DFT (r2SCAN) run on triclinic Ag₂MoO₄ (space group P-1) finished: electronic permittivity by r2SCAN = 5.69
DFT (r2SCAN) run on rhombohedral ordered Mg₀.₅Cd₀.₅O (space group R-3m) finished: electronic permittivity by r2SCAN = 4.15
DFT (r2SCAN) run on rock-salt PbPo finished: electronic permittivity by r2SCAN = 34.84
DFT (r2SCAN) run on beta-GaS (space group P63/mmc) finished: electronic permittivity by r2SCAN = 5.93; vs experimental value: electronic permittivity = 7.2 (in the basal plane, at 295 K, by far-infrared transmission, on a single crystal)
DFT (r2SCAN) run on orthorhombic Ag₃Cd₂F₇ (space group Cmc2₁) finished: electronic permittivity by r2SCAN = 3.09
DFT (r2SCAN) run on hexagonal Sc₂Sn₃O₉ (space group P6₃/mcm) finished: electronic permittivity by r2SCAN = 4.18
DFT (r2SCAN) run on triclinic Ag₁₆TiSi₇S₂₄ (space group P1) finished: electronic permittivity by r2SCAN = 6.00
DFT (r2SCAN) run on hexagonal InB₃O₆ (space group P6₃mc) finished: electronic permittivity by r2SCAN = 2.47
DFT (r2SCAN) run on tetragonal MgCdSn₂P₄ (space group I-4) finished: electronic permittivity by r2SCAN = 9.16
DFT (r2SCAN) run on CsYSe4 (space group P4/nbm) finished: electronic permittivity by r2SCAN = 6.27
DFT (r2SCAN) run on tetragonal Sr₃Cu₂Sc₂O₅S₂ (space group I4/mmm) finished: electronic permittivity by r2SCAN = 5.08
DFT (r2SCAN) run on monoclinic TlAlSiO₄ (space group P2₁/c) finished: electronic permittivity by r2SCAN = 3.19
DFT (r2SCAN) run on monoclinic NaV₃O₈ (space group P2₁/m) finished: electronic permittivity by r2SCAN = 4.17
DFT (r2SCAN) run on monoclinic Ag₂HgSiTeSe₃ (space group Cm) finished: electronic permittivity by r2SCAN = 9.49
DFT (r2SCAN) run on CuAlTeS (space group I212121) finished: electronic permittivity by r2SCAN = 7.43
DFT (r2SCAN) run on perovskite NaSbO₃ (space group Pnma) finished: electronic permittivity by r2SCAN = 3.89
DFT (r2SCAN) run on monoclinic K₅P₃O₁₀ (space group C2/c) finished: electronic permittivity by r2SCAN = 2.21
DFT (r2SCAN) run on rhombohedral Ba₃(AsO₄)₂ (space group R-3m) finished: electronic permittivity by r2SCAN = 3.29
DFT (r2SCAN) run on monoclinic TiSi₂O₆ (space group C2) finished: electronic permittivity by r2SCAN = 2.77
DFT (r2SCAN) run on rhombohedral As₂Te₂Se (space group R-3m) finished: electronic permittivity by r2SCAN = 38.90
DFT (r2SCAN) run on monoclinic Ag₂In₂GeSe₆ (space group Cc) finished: electronic permittivity by r2SCAN = 7.07
DFT (r2SCAN) run on rhombohedral Sr₆P₃N (space group R-3) finished: electronic permittivity by r2SCAN = 5.92
DFT (r2SCAN) run on orthorhombic CaZnO₂ (space group Pnma) finished: electronic permittivity by r2SCAN = 4.03
DFT (r2SCAN) run on monoclinic CsAg₂BiS₃ (space group P2₁/c) finished: electronic permittivity by r2SCAN = 7.49